Relaxed structures from a DFT study of Rh on Al's site in AlSb (F-43m)

They can include metastable forms and reference structures, such as a clean host or a free molecule. Learned potentials proposed many of the starting structures, and made any amorphous part.

A periodic cell (Al26RhSb27, charge -3, net moment 1 μB), relaxed in HSE06:
54
Lattice="9.2372 0 -9.2372 0 9.2372 -9.2372 9.2372 9.2372 0" pbc="T T T"
Al 12.268 12.277 -18.387
Al 15.442 15.416 -18.394
Sb 10.723 10.703 -16.978
Sb 17.062 16.979 -17.046
Sb 13.843 13.855 -16.943
Al 15.465 18.39 -15.457
Al 12.272 9.3 -15.427
Al 9.316 12.276 -15.432
Al 15.363 12.322 -15.366
Al 12.326 15.375 -15.375
Al 18.406 15.411 -15.431
Sb 10.773 7.684 -13.883
Sb 13.85 10.739 -13.854
Sb 7.695 10.777 -13.886
Sb 10.761 13.856 -13.855
Sb 16.935 13.86 -13.845
Sb 13.849 16.963 -13.848
Al 12.307 6.17 -12.294
Al 9.24 9.233 -12.339
Al 15.43 9.3 -12.278
Al 6.163 12.296 -12.303
Al 12.339 12.323 -12.341
Al 18.394 12.289 -12.278
Al 9.308 15.423 -12.259
Al 15.376 15.383 -12.322
Al 12.239 18.398 -12.24
Sb 10.775 4.593 -10.772
Sb 7.692 7.7 -10.774
Sb 13.894 7.688 -10.764
Sb 4.58 10.778 -10.771
Sb 10.786 10.778 -10.78
Sb 7.692 13.87 -10.775
Sb 13.852 13.862 -10.761
Sb 16.98 10.716 -10.744
Sb 10.634 17.009 -10.639
Al 15.437 12.282 -9.318
Al 12.257 15.426 -9.303
Rh 9.21 0.087 -9.223
Al 9.233 6.136 -9.23
Al 6.125 9.233 -9.226
Al 12.347 9.234 -9.234
Al 9.237 12.327 -9.231
Sb 7.694 4.588 -7.691
Sb 4.578 7.686 -7.694
Sb 10.78 7.698 -7.69
Sb 7.685 10.779 -7.683
Sb 13.899 10.778 -7.694
Sb 10.784 13.867 -7.684
Al 6.172 6.173 -6.166
Al 12.316 12.293 -6.159
Al 9.233 9.233 -6.126
Sb 4.621 4.62 -4.614
Sb 7.702 7.689 -4.577
Sb 10.774 10.781 -4.58

A periodic cell (Al26RhSb27, charge +1, net moment 1 μB), relaxed in HSE06:
54
Lattice="9.2372 0 -9.2372 0 9.2372 -9.2372 9.2372 9.2372 0" pbc="T T T"
Sb 16.976 17.01 -16.987
Sb 10.775 10.656 -16.932
Sb 13.857 13.862 -16.929
Al 9.274 6.19 -15.389
Al 9.241 12.287 -15.393
Sb 13.854 10.813 -13.857
Sb 10.785 13.865 -13.853
Sb 16.93 13.863 -13.856
Sb 13.857 16.932 -13.854
Sb 10.793 7.7 -13.825
Sb 7.714 10.785 -13.821
Al 6.17 6.168 -12.302
Al 9.247 9.23 -12.294
Al 12.307 12.321 -12.306
Sb 10.767 4.584 -10.764
Sb 7.712 7.692 -10.763
Sb 13.82 7.695 -10.793
Sb 16.93 10.641 -10.784
Sb 4.655 10.785 -10.761
Sb 10.773 10.788 -10.769
Sb 7.706 13.875 -10.769
Sb 13.855 13.861 -10.778
Sb 10.724 17.01 -10.735
Rh 9.234 0.031 -9.239
Al 9.239 6.135 -9.235
Al 3.084 6.193 -9.193
Al 6.181 9.229 -9.227
Al 12.295 9.228 -9.244
Al 3.078 12.286 -9.239
Al 9.237 12.326 -9.236
Al 15.401 12.284 -9.219
Sb 7.713 4.584 -7.703
Sb 4.653 7.7 -7.678
Sb 10.766 7.691 -7.706
Sb 7.704 10.788 -7.701
Sb 13.82 10.78 -7.707
Sb 10.77 13.873 -7.703
Al 3.07 3.101 -6.163
Al 6.166 6.117 -6.162
Al 12.309 6.167 -6.166
Al 9.229 9.228 -6.178
Al 6.167 12.321 -6.167
Al 6.154 0.086 -6.147
Al 3.12 9.214 -6.117
Sb 4.62 4.605 -4.617
Sb 7.683 7.697 -4.649
Sb 10.765 10.779 -4.65
Al 3.091 0.086 -3.082
Al 6.17 3.102 -3.069
Al 3.07 6.117 -3.074
Al 9.206 6.184 -3.089
Al 6.107 9.203 -3.128
Al 9.248 12.286 -3.075
Al 6.148 6.185 -0.037

A periodic cell (Al26RhSb27, charge -4), relaxed in HSE06:
54
Lattice="9.2372 0 -9.2372 0 9.2372 -9.2372 9.2372 9.2372 0" pbc="T T T"
Al 12.249 12.231 -18.387
Al 15.439 15.442 -18.372
Sb 10.643 10.639 -17.067
Sb 13.833 13.827 -16.97
Sb 16.984 17.045 -17.004
Al 12.242 9.332 -15.475
Al 9.322 12.228 -15.463
Al 18.359 15.449 -15.456
Al 15.357 12.314 -15.375
Al 12.309 15.329 -15.4
Al 15.396 18.377 -15.409
Sb 10.764 7.696 -13.908
Sb 13.846 10.723 -13.869
Sb 7.676 10.776 -13.889
Sb 10.74 13.828 -13.878
Sb 16.947 13.841 -13.856
Sb 13.838 16.882 -13.852
Al 9.233 9.231 -12.351
Al 12.341 12.316 -12.36
Al 12.293 6.183 -12.305
Al 15.45 9.324 -12.265
Al 18.375 12.245 -12.28
Al 6.175 12.324 -12.3
Al 15.39 15.343 -12.322
Al 9.344 15.448 -12.269
Al 12.279 18.38 -12.3
Sb 10.778 4.565 -10.794
Sb 7.698 7.683 -10.781
Sb 13.895 7.694 -10.775
Sb 4.584 10.777 -10.798
Sb 10.777 10.781 -10.787
Sb 13.854 13.846 -10.764
Sb 7.698 13.919 -10.779
Sb 17.025 10.668 -10.688
Sb 10.672 17.066 -10.702
Al 12.247 15.456 -9.36
Al 15.436 12.248 -9.337
Al 9.234 6.101 -9.243
Al 6.127 9.232 -9.247
Al 12.34 9.23 -9.242
Rh 18.427 9.209 -9.243
Al 9.233 12.353 -9.245
Sb 7.684 4.567 -7.698
Sb 4.569 7.696 -7.717
Sb 10.773 7.68 -7.704
Sb 7.692 10.78 -7.702
Sb 13.879 10.779 -7.69
Sb 10.767 13.921 -7.71
Al 6.172 6.185 -6.185
Al 12.295 12.33 -6.188
Al 9.234 9.229 -6.138
Sb 4.617 4.636 -4.625
Sb 7.702 7.694 -4.581
Sb 10.786 10.783 -4.604

A periodic cell (Al26RhSb27, net moment 2 μB), relaxed in HSE06 with forces of up to 0.10 eV/Å left:
54
Lattice="9.2372 0 -9.2372 0 9.2372 -9.2372 9.2372 9.2372 0" pbc="T T T"
Sb 10.712 10.721 -16.993
Sb 17.012 16.909 -17.002
Sb 13.842 13.858 -16.928
Al 12.294 9.269 -15.414
Al 15.384 12.32 -15.39
Sb 10.787 7.705 -13.86
Sb 7.715 10.78 -13.861
Sb 13.846 10.78 -13.862
Sb 10.784 13.858 -13.867
Sb 13.854 16.954 -13.856
Sb 16.921 13.862 -13.849
Al 9.231 3.092 -12.299
Al 6.162 6.178 -12.312
Al 12.327 6.171 -12.317
Al 9.247 9.236 -12.318
Al 15.407 9.274 -12.306
Al 6.152 12.298 -12.321
Al 12.322 12.322 -12.324
Sb 10.779 4.637 -10.778
Sb 7.702 7.714 -10.771
Sb 13.87 7.708 -10.782
Sb 4.61 10.779 -10.759
Sb 10.787 10.78 -10.782
Sb 7.693 13.827 -10.782
Sb 13.865 13.863 -10.787
Sb 16.989 10.733 -10.731
Sb 10.703 16.912 -10.705
Al 6.18 3.088 -9.241
Al 12.29 3.08 -9.23
Al 3.082 6.146 -9.208
Al 9.238 6.168 -9.235
Al 6.154 9.237 -9.227
Al 12.324 9.237 -9.243
Al 9.239 12.302 -9.235
Rh 9.228 18.445 -9.245
Sb 7.697 4.636 -7.693
Sb 4.612 7.706 -7.687
Sb 10.774 7.715 -7.699
Sb 7.69 10.78 -7.687
Sb 13.869 10.779 -7.711
Sb 10.786 13.825 -7.686
Al 6.203 0.021 -6.196
Al 9.246 3.082 -6.18
Al 12.312 6.173 -6.162
Al 9.23 9.237 -6.151
Al 3.096 3.065 -6.144
Al 0.027 6.144 -6.149
Al 6.154 6.17 -6.149
Sb 4.625 4.618 -4.61
Sb 7.69 7.707 -4.607
Sb 10.762 10.783 -4.61
Al 9.217 6.143 -3.085
Al 3.036 0.023 -3.037
Al 6.157 6.144 -0.021

A periodic cell (Al26RhSb27, charge -2), relaxed in HSE06:
54
Lattice="9.2372 0 -9.2372 0 9.2372 -9.2372 9.2372 9.2372 0" pbc="T T T"
Al 12.267 12.305 -18.39
Sb 17.147 16.919 -17.097
Sb 10.727 10.722 -16.951
Sb 13.854 13.881 -16.937
Al 15.522 18.435 -15.508
Al 12.284 9.302 -15.413
Al 9.313 12.318 -15.423
Al 15.37 12.329 -15.379
Al 12.34 15.419 -15.379
Sb 10.793 7.687 -13.874
Sb 7.718 10.783 -13.889
Sb 13.852 10.764 -13.858
Sb 10.788 13.882 -13.86
Sb 16.916 13.886 -13.855
Sb 13.853 17.025 -13.857
Al 12.319 6.162 -12.296
Al 9.248 9.232 -12.34
Al 15.425 9.302 -12.301
Al 6.141 12.267 -12.321
Al 12.336 12.329 -12.336
Al 18.4 12.33 -12.294
Al 9.248 15.381 -12.292
Al 15.369 15.426 -12.333
Al 12.19 18.437 -12.2
Sb 10.773 4.609 -10.77
Sb 7.691 7.716 -10.778
Sb 13.901 7.694 -10.781
Sb 16.977 10.734 -10.773
Sb 4.569 10.778 -10.752
Sb 10.793 10.775 -10.786
Sb 7.681 13.819 -10.792
Sb 13.853 13.885 -10.779
Sb 10.57 16.921 -10.607
Al 15.441 12.312 -9.322
Al 12.267 15.397 -9.251
Rh 9.228 0.085 -9.243
Al 9.235 6.159 -9.237
Al 6.125 9.23 -9.223
Al 12.351 9.232 -9.245
Al 9.241 12.307 -9.234
Al 6.21 15.398 -9.213
Sb 7.701 4.607 -7.701
Sb 4.578 7.69 -7.685
Sb 10.782 7.713 -7.696
Sb 7.683 10.777 -7.686
Sb 13.911 10.779 -7.721
Sb 10.801 13.815 -7.671
Al 6.165 6.163 -6.169
Al 9.234 15.38 -6.175
Al 9.229 9.232 -6.134
Al 12.34 12.263 -6.145
Sb 4.621 4.613 -4.617
Sb 7.69 7.689 -4.593
Sb 10.755 10.784 -4.58

A periodic cell (Al26RhSb27, charge -2), relaxed in HSE06:
54
Lattice="9.2372 0 -9.2372 0 9.2372 -9.2372 9.2372 9.2372 0" pbc="T T T"
Al 12.283 12.289 -18.403
Al 15.449 15.419 -18.433
Sb 17.076 16.995 -17.054
Sb 10.776 10.716 -16.915
Sb 13.858 13.874 -16.944
Al 15.475 18.424 -15.461
Al 12.311 9.275 -15.39
Al 9.3 12.296 -15.413
Al 15.378 12.33 -15.383
Al 12.333 15.403 -15.383
Al 18.447 15.414 -15.43
Sb 10.786 7.683 -13.865
Sb 7.704 10.777 -13.876
Sb 13.853 10.775 -13.858
Sb 10.774 13.875 -13.855
Sb 16.934 13.878 -13.858
Sb 13.854 16.981 -13.856
Al 12.314 6.153 -12.296
Al 9.245 9.232 -12.334
Al 15.397 9.274 -12.325
Al 6.152 12.283 -12.312
Al 12.33 12.33 -12.33
Al 18.412 12.299 -12.297
Al 9.269 15.412 -12.281
Al 15.377 15.408 -12.328
Al 12.238 18.425 -12.247
Sb 10.771 4.595 -10.768
Sb 7.693 7.71 -10.776
Sb 13.888 7.688 -10.778
Sb 16.932 10.711 -10.798
Sb 4.58 10.773 -10.768
Sb 10.791 10.773 -10.782
Sb 7.69 13.843 -10.785
Sb 13.851 13.877 -10.769
Sb 10.634 16.993 -10.659
Al 15.428 12.292 -9.307
Al 12.262 15.42 -9.272
Rh 9.238 0.14 -9.239
Al 9.238 6.154 -9.236
Al 6.127 9.232 -9.229
Al 12.349 9.232 -9.241
Al 9.238 12.31 -9.235
Sb 7.704 4.595 -7.704
Sb 4.589 7.686 -7.692
Sb 10.783 7.709 -7.697
Sb 7.685 10.774 -7.69
Sb 13.898 10.774 -7.703
Sb 10.789 13.841 -7.683
Al 6.165 6.153 -6.173
Al 12.329 12.282 -6.156
Al 9.231 9.233 -6.138
Sb 4.622 4.61 -4.616
Sb 7.691 7.685 -4.604
Sb 10.771 10.778 -4.594

A periodic cell (Al26RhSb27, charge +2), relaxed in DD-RSH-CAM:
54
Lattice="9.2372 0 -9.2372 0 9.2372 -9.2372 9.2372 9.2372 0" pbc="T T T"
Sb 10.656 10.684 -17.06
Sb 13.84 13.832 -16.93
Sb 16.939 16.975 -16.935
Sb 13.854 10.783 -13.857
Sb 10.779 13.832 -13.872
Sb 13.854 16.897 -13.857
Sb 10.782 7.718 -13.841
Sb 7.704 10.781 -13.821
Sb 16.929 13.837 -13.842
Al 6.179 6.158 -12.295
Al 9.243 9.237 -12.296
Al 12.31 12.305 -12.315
Sb 10.777 4.655 -10.776
Sb 7.701 7.705 -10.773
Sb 13.845 7.717 -10.779
Sb 4.655 10.78 -10.769
Sb 10.778 10.786 -10.776
Sb 13.868 13.836 -10.784
Sb 7.708 13.854 -10.767
Sb 10.779 16.976 -10.769
Sb 17.044 10.703 -10.664
Al 6.168 3.079 -9.162
Al 3.104 6.158 -9.178
Al 9.236 6.178 -9.236
Al 6.179 9.237 -9.229
Al 12.297 9.236 -9.243
Al 9.238 12.307 -9.236
Rh 9.227 18.354 -9.246
Sb 7.699 4.653 -7.693
Sb 4.634 7.718 -7.689
Sb 10.775 7.703 -7.699
Sb 7.698 10.786 -7.696
Sb 13.822 10.778 -7.701
Sb 10.769 13.852 -7.704
Al 3.079 3.104 -6.156
Al 9.174 3.069 -6.175
Al 12.295 6.152 -6.178
Al 3.06 9.229 -6.176
Al 9.231 9.235 -6.176
Al 6.161 12.306 -6.161
Al 6.128 0.085 -6.124
Al 0.053 6.158 -6.133
Al 6.148 6.169 -6.14
Sb 4.62 4.625 -4.618
Sb 7.697 7.716 -4.626
Sb 10.772 10.777 -4.65
Al 3.114 0.085 -3.107
Al 0.069 3.078 -3.067
Al 6.16 3.107 -3.077
Al 3.095 6.168 -3.091
Al 9.195 6.155 -3.099
Al 6.173 9.23 -3.064
Al 3.063 3.072 -0.069
Al 6.138 6.155 -0.049

A periodic cell (Al26RhSb27), relaxed in DD-RSH-CAM:
54
Lattice="9.2372 0 -9.2372 0 9.2372 -9.2372 9.2372 9.2372 0" pbc="T T T"
Al 12.304 12.24 -18.401
Sb 17.081 17.121 -17.079
Sb 13.872 13.894 -16.951
Sb 10.878 10.562 -16.819
Al 9.247 6.244 -15.432
Al 9.313 12.245 -15.396
Al 15.409 12.354 -15.41
Al 12.323 15.406 -15.39
Sb 13.853 10.856 -13.857
Sb 16.95 13.891 -13.869
Sb 13.857 16.972 -13.854
Sb 10.801 7.674 -13.808
Sb 7.725 10.785 -13.83
Sb 10.766 13.897 -13.835
Al 6.155 6.169 -12.317
Al 9.249 9.222 -12.293
Al 6.174 12.322 -12.298
Al 12.303 12.354 -12.299
Sb 16.826 10.537 -10.898
Sb 10.751 4.506 -10.75
Sb 7.714 7.674 -10.759
Sb 13.806 7.667 -10.801
Sb 10.772 10.797 -10.769
Sb 7.699 13.896 -10.778
Sb 13.847 13.888 -10.757
Sb 4.64 10.784 -10.748
Sb 10.63 17.119 -10.634
Al 15.413 12.231 -9.295
Rh 9.233 0.296 -9.243
Al 9.238 6.095 -9.235
Al 3.038 6.243 -9.223
Al 15.436 6.244 -9.244
Al 6.179 9.223 -9.225
Al 12.295 9.22 -9.249
Al 9.236 12.349 -9.238
Sb 7.727 4.506 -7.719
Sb 4.666 7.673 -7.672
Sb 10.763 7.673 -7.711
Sb 7.703 10.798 -7.704
Sb 13.833 10.776 -7.719
Sb 10.775 13.892 -7.696
Al 6.196 0.065 -6.187
Al 6.189 6.063 -6.193
Al 9.224 9.221 -6.18
Al 12.302 12.321 -6.174
Al 3.196 9.175 -6.041
Sb 7.673 7.667 -4.668
Sb 4.618 4.589 -4.618
Sb 10.755 10.778 -4.644
Al 6.028 9.162 -3.209
Al 9.174 12.237 -3.071
Al 3.047 0.066 -3.043
Al 3.042 6.064 -3.047
Al 9.233 6.243 -3.042

A periodic cell (Al26RhSb27, charge -1, net moment 1 μB), relaxed in DD-RSH-CAM:
54
Lattice="9.2372 0 -9.2372 0 9.2372 -9.2372 9.2372 9.2372 0" pbc="T T T"
Al 12.299 12.286 -18.398
Sb 17.101 16.996 -17.088
Sb 10.828 10.691 -16.864
Sb 13.867 13.89 -16.939
Al 9.237 6.188 -15.423
Al 9.311 12.293 -15.398
Al 15.391 12.34 -15.392
Al 12.331 15.415 -15.384
Al 12.357 9.239 -15.345
Sb 7.721 10.781 -13.86
Sb 13.854 10.805 -13.857
Sb 16.934 13.891 -13.863
Sb 13.856 16.999 -13.855
Sb 10.795 7.678 -13.842
Sb 10.78 13.892 -13.844
Al 9.25 9.226 -12.316
Al 6.154 12.292 -12.313
Al 12.321 12.339 -12.317
Al 18.404 12.287 -12.307
Al 15.381 15.416 -12.325
Sb 10.76 4.557 -10.761
Sb 7.703 7.695 -10.769
Sb 13.855 7.679 -10.795
Sb 16.894 10.665 -10.84
Sb 4.603 10.778 -10.752
Sb 10.783 10.785 -10.777
Sb 7.686 13.852 -10.789
Sb 13.847 13.888 -10.768
Sb 10.606 16.996 -10.63
Al 15.419 12.278 -9.309
Rh 9.245 0.191 -9.232
Al 9.237 6.127 -9.235
Al 6.15 9.224 -9.225
Al 12.326 9.224 -9.249
Al 9.236 12.326 -9.237
Al 6.198 15.43 -9.231
Al 12.273 15.432 -9.239
Sb 7.714 4.556 -7.712
Sb 4.618 7.681 -7.68
Sb 10.772 7.696 -7.703
Sb 7.691 10.785 -7.695
Sb 13.872 10.776 -7.719
Sb 10.787 13.849 -7.684
Al 6.244 0.009 -6.234
Al 6.176 6.113 -6.184
Al 9.223 9.225 -6.156
Al 12.321 12.291 -6.159
Sb 4.619 4.604 -4.618
Sb 7.677 7.677 -4.63
Sb 10.755 10.779 -4.613
Al 3.059 6.113 -3.053
Al 9.238 6.186 -3.053
Al 6.113 9.237 -3.131
Al 2.996 0.01 -3.001

A periodic cell (Al26RhSb27, charge -3, net moment 1 μB), relaxed in DD-RSH-CAM:
54
Lattice="9.2372 0 -9.2372 0 9.2372 -9.2372 9.2372 9.2372 0" pbc="T T T"
Al 12.267 12.275 -18.387
Al 15.444 15.416 -18.388
Sb 10.725 10.701 -16.976
Sb 17.059 16.986 -17.044
Sb 13.842 13.853 -16.944
Al 15.462 18.386 -15.455
Al 12.274 9.297 -15.425
Al 9.316 12.274 -15.433
Al 15.363 12.322 -15.366
Al 12.325 15.374 -15.376
Al 18.4 15.412 -15.433
Sb 10.771 7.682 -13.885
Sb 13.85 10.739 -13.855
Sb 7.693 10.776 -13.887
Sb 10.759 13.854 -13.857
Sb 16.937 13.859 -13.844
Sb 13.849 16.961 -13.848
Al 12.307 6.171 -12.294
Al 9.24 9.233 -12.34
Al 15.428 9.297 -12.28
Al 6.164 12.296 -12.302
Al 12.339 12.322 -12.341
Al 18.394 12.287 -12.277
Al 9.315 15.424 -12.256
Al 15.377 15.382 -12.321
Al 12.242 18.394 -12.243
Sb 10.775 4.592 -10.772
Sb 7.692 7.701 -10.774
Sb 13.897 7.686 -10.762
Sb 4.578 10.777 -10.772
Sb 10.786 10.779 -10.78
Sb 7.692 13.874 -10.775
Sb 13.854 13.86 -10.76
Sb 16.976 10.715 -10.746
Sb 10.637 17.017 -10.641
Al 15.437 12.281 -9.318
Al 12.255 15.426 -9.31
Rh 9.209 0.1 -9.222
Al 9.233 6.136 -9.23
Al 6.125 9.233 -9.226
Al 12.348 9.234 -9.234
Al 9.237 12.329 -9.231
Sb 7.693 4.587 -7.69
Sb 4.576 7.684 -7.696
Sb 10.78 7.699 -7.69
Sb 7.686 10.78 -7.684
Sb 13.9 10.777 -7.692
Sb 10.785 13.871 -7.684
Al 6.172 6.174 -6.166
Al 12.315 12.293 -6.16
Al 9.232 9.233 -6.125
Sb 4.621 4.621 -4.614
Sb 7.704 7.687 -4.575
Sb 10.776 10.781 -4.579

A periodic cell (Al26RhSb27, charge +1, net moment 1 μB), relaxed in DD-RSH-CAM:
54
Lattice="9.2372 0 -9.2372 0 9.2372 -9.2372 9.2372 9.2372 0" pbc="T T T"
Sb 16.967 17.011 -16.977
Sb 10.765 10.646 -16.942
Sb 13.86 13.864 -16.93
Al 9.275 6.194 -15.39
Al 9.25 12.285 -15.397
Sb 13.855 10.813 -13.856
Sb 16.931 13.864 -13.858
Sb 13.857 16.929 -13.854
Sb 10.797 7.702 -13.826
Sb 7.718 10.788 -13.822
Sb 10.784 13.867 -13.85
Al 6.171 6.168 -12.301
Al 9.248 9.229 -12.294
Al 12.306 12.321 -12.307
Sb 10.768 4.58 -10.763
Sb 7.713 7.692 -10.762
Sb 13.821 7.696 -10.796
Sb 16.936 10.636 -10.778
Sb 4.655 10.788 -10.757
Sb 10.772 10.788 -10.769
Sb 7.706 13.875 -10.77
Sb 13.853 13.862 -10.777
Sb 10.735 17.011 -10.744
Al 9.239 6.133 -9.235
Al 3.083 6.196 -9.192
Al 6.181 9.229 -9.227
Al 12.295 9.227 -9.245
Rh 18.468 9.243 -9.242
Al 3.074 12.283 -9.231
Al 9.237 12.326 -9.237
Al 15.404 12.283 -9.224
Sb 7.714 4.58 -7.702
Sb 4.652 7.702 -7.674
Sb 10.765 7.69 -7.707
Sb 7.704 10.788 -7.701
Sb 13.82 10.782 -7.71
Sb 10.77 13.873 -7.703
Al 3.07 3.101 -6.163
Al 6.167 6.117 -6.163
Al 12.308 6.166 -6.167
Al 9.228 9.227 -6.178
Al 6.167 12.321 -6.168
Al 6.15 0.091 -6.143
Al 3.115 9.223 -6.122
Sb 4.62 4.606 -4.617
Sb 7.68 7.698 -4.648
Sb 10.762 10.781 -4.65
Al 3.095 0.091 -3.086
Al 6.17 3.101 -3.069
Al 3.069 6.116 -3.073
Al 9.206 6.188 -3.087
Al 6.111 9.21 -3.124
Al 9.243 12.285 -3.073
Al 6.15 6.189 -0.037

A periodic cell (Al26RhSb27, charge -4), relaxed in DD-RSH-CAM:
54
Lattice="9.2372 0 -9.2372 0 9.2372 -9.2372 9.2372 9.2372 0" pbc="T T T"
Al 12.246 12.227 -18.385
Al 15.442 15.444 -18.368
Sb 10.635 10.629 -17.075
Sb 13.833 13.826 -16.973
Sb 16.99 17.056 -17.01
Al 12.24 9.333 -15.477
Al 9.324 12.224 -15.467
Al 18.356 15.451 -15.459
Al 15.356 12.314 -15.374
Al 12.308 15.327 -15.401
Al 15.396 18.375 -15.409
Sb 10.764 7.696 -13.911
Sb 13.845 10.72 -13.869
Sb 7.676 10.777 -13.891
Sb 10.736 13.826 -13.879
Sb 16.949 13.84 -13.855
Sb 13.838 16.881 -13.851
Al 9.234 9.231 -12.352
Al 12.341 12.317 -12.361
Al 12.293 6.184 -12.305
Al 15.452 9.325 -12.263
Al 18.373 12.241 -12.278
Al 6.175 12.325 -12.299
Al 15.392 15.341 -12.321
Al 9.349 15.45 -12.266
Al 12.278 18.378 -12.298
Sb 10.779 4.563 -10.795
Sb 7.698 7.684 -10.781
Sb 13.898 7.694 -10.774
Sb 4.583 10.778 -10.798
Sb 10.777 10.782 -10.788
Sb 13.855 13.845 -10.761
Sb 7.699 13.924 -10.779
Sb 17.033 10.659 -10.681
Sb 10.664 17.077 -10.694
Al 12.243 15.459 -9.364
Al 15.44 12.245 -9.339
Al 9.234 6.1 -9.243
Al 6.127 9.231 -9.246
Al 12.34 9.23 -9.243
Rh 18.426 9.211 -9.243
Al 9.233 12.354 -9.245
Sb 7.684 4.565 -7.697
Sb 4.566 7.695 -7.718
Sb 10.773 7.681 -7.704
Sb 7.692 10.781 -7.702
Sb 13.881 10.78 -7.691
Sb 10.767 13.925 -7.71
Al 6.172 6.187 -6.185
Al 12.294 12.33 -6.188
Al 9.234 9.229 -6.138
Sb 4.617 4.637 -4.624
Sb 7.703 7.694 -4.578
Sb 10.786 10.783 -4.603

A periodic cell (Al26RhSb27, net moment 2 μB), relaxed in DD-RSH-CAM:
54
Lattice="9.2372 0 -9.2372 0 9.2372 -9.2372 9.2372 9.2372 0" pbc="T T T"
Sb 10.711 10.725 -16.992
Sb 17.002 16.897 -16.989
Sb 13.85 13.862 -16.933
Al 12.291 9.283 -15.417
Al 15.385 12.319 -15.391
Sb 10.794 7.708 -13.863
Sb 7.719 10.786 -13.862
Sb 13.853 10.776 -13.858
Sb 10.78 13.863 -13.86
Sb 16.924 13.864 -13.853
Sb 13.854 16.958 -13.856
Al 9.223 3.091 -12.297
Al 6.159 6.174 -12.312
Al 12.322 6.167 -12.313
Al 9.248 9.235 -12.321
Al 15.413 9.282 -12.3
Al 12.321 12.319 -12.325
Sb 10.779 4.628 -10.775
Sb 7.701 7.712 -10.773
Sb 13.869 7.711 -10.787
Sb 4.609 10.785 -10.756
Sb 10.784 10.78 -10.78
Sb 7.69 13.827 -10.783
Sb 13.857 13.863 -10.782
Sb 16.988 10.741 -10.735
Sb 10.713 16.899 -10.717
Al 6.183 3.086 -9.25
Al 12.287 3.076 -9.217
Al 3.083 6.148 -9.204
Al 9.238 6.164 -9.236
Al 6.151 9.234 -9.227
Al 12.325 9.236 -9.243
Al 9.239 12.305 -9.234
Rh 9.224 18.427 -9.248
Sb 7.7 4.628 -7.694
Sb 4.609 7.71 -7.679
Sb 10.775 7.712 -7.699
Sb 7.691 10.78 -7.691
Sb 13.869 10.785 -7.714
Sb 10.79 13.826 -7.684
Al 6.204 0.031 -6.197
Al 9.258 3.08 -6.182
Al 6.16 6.167 -6.154
Al 12.314 6.169 -6.161
Al 9.23 9.236 -6.151
Al 3.095 3.061 -6.143
Al 0.032 6.142 -6.146
Sb 4.621 4.622 -4.616
Sb 7.686 7.711 -4.607
Sb 10.759 10.786 -4.608
Al 6.149 3.061 -3.087
Al 9.21 6.143 -3.086
Al 3.037 0.032 -3.035
Al 6.157 6.146 -0.026

A periodic cell (Al26RhSb27, charge -2), relaxed in DD-RSH-CAM:
54
Lattice="9.2372 0 -9.2372 0 9.2372 -9.2372 9.2372 9.2372 0" pbc="T T T"
Al 12.266 12.303 -18.387
Sb 17.15 16.924 -17.099
Sb 10.723 10.718 -16.955
Sb 13.854 13.882 -16.938
Al 15.524 18.432 -15.509
Al 12.283 9.303 -15.415
Al 9.315 12.317 -15.424
Al 15.37 12.329 -15.379
Al 12.34 15.419 -15.379
Sb 10.793 7.686 -13.876
Sb 7.718 10.784 -13.89
Sb 13.852 10.762 -13.858
Sb 10.787 13.882 -13.86
Sb 16.917 13.887 -13.856
Sb 13.852 17.027 -13.857
Al 12.318 6.163 -12.295
Al 9.248 9.232 -12.341
Al 15.426 9.303 -12.3
Al 6.141 12.266 -12.321
Al 12.336 12.329 -12.336
Al 18.398 12.329 -12.294
Al 9.251 15.383 -12.29
Al 15.369 15.427 -12.334
Al 12.189 18.434 -12.199
Sb 10.773 4.607 -10.77
Sb 7.692 7.716 -10.777
Sb 13.903 7.694 -10.78
Sb 16.981 10.73 -10.77
Sb 4.568 10.777 -10.752
Sb 10.793 10.776 -10.786
Sb 7.68 13.82 -10.793
Sb 13.852 13.886 -10.778
Sb 10.568 16.927 -10.604
Al 15.442 12.311 -9.324
Al 12.264 15.399 -9.254
Rh 9.227 0.084 -9.244
Al 9.235 6.158 -9.237
Al 6.124 9.23 -9.223
Al 12.351 9.231 -9.245
Al 9.241 12.308 -9.234
Al 6.213 15.4 -9.21
Sb 7.701 4.605 -7.701
Sb 4.577 7.69 -7.685
Sb 10.782 7.714 -7.697
Sb 7.683 10.777 -7.686
Sb 13.913 10.778 -7.721
Sb 10.802 13.816 -7.671
Al 6.165 6.163 -6.17
Al 9.231 15.381 -6.177
Al 9.229 9.232 -6.133
Al 12.341 12.262 -6.144
Sb 4.621 4.614 -4.617
Sb 7.69 7.689 -4.591
Sb 10.755 10.784 -4.579

A periodic cell (Al26RhSb27, charge -2, net moment 2 μB), relaxed in DD-RSH-CAM:
54
Lattice="9.2372 0 -9.2372 0 9.2372 -9.2372 9.2372 9.2372 0" pbc="T T T"
Al 12.3 12.278 -18.408
Al 15.448 15.442 -18.416
Sb 13.866 13.868 -16.954
Sb 17.035 17.043 -17.041
Sb 10.84 10.731 -16.865
Al 12.34 9.239 -15.368
Al 9.3 12.278 -15.406
Al 15.385 12.329 -15.387
Al 12.319 15.376 -15.391
Al 18.415 15.444 -15.448
Al 15.436 18.419 -15.434
Sb 10.774 7.677 -13.862
Sb 7.697 10.776 -13.87
Sb 13.855 10.774 -13.856
Sb 16.953 13.866 -13.865
Sb 13.857 16.938 -13.855
Sb 10.757 13.868 -13.845
Al 12.296 6.136 -12.295
Al 9.243 9.234 -12.327
Al 15.373 9.242 -12.34
Al 6.168 12.308 -12.303
Al 12.324 12.328 -12.326
Al 18.408 12.271 -12.298
Al 9.294 15.442 -12.267
Al 15.393 15.377 -12.319
Al 12.274 18.419 -12.279
Sb 10.765 4.566 -10.768
Sb 7.7 7.694 -10.772
Sb 13.864 7.677 -10.777
Sb 16.891 10.699 -10.825
Sb 4.598 10.776 -10.777
Sb 10.78 10.782 -10.776
Sb 7.699 13.881 -10.776
Sb 13.847 13.866 -10.757
Sb 10.669 17.041 -10.679
Al 15.417 12.27 -9.305
Al 12.26 15.443 -9.296
Rh 9.253 0.22 -9.223
Al 9.238 6.129 -9.236
Al 6.142 9.234 -9.232
Al 12.334 9.234 -9.24
Al 9.237 12.333 -9.236
Sb 7.706 4.567 -7.708
Sb 4.608 7.677 -7.699
Sb 10.775 7.695 -7.7
Sb 7.695 10.782 -7.696
Sb 13.874 10.78 -7.694
Sb 10.775 13.882 -7.696
Al 6.177 6.136 -6.179
Al 12.308 12.312 -6.167
Al 9.233 9.234 -6.144
Sb 4.62 4.615 -4.616
Sb 7.697 7.678 -4.613
Sb 10.778 10.78 -4.604
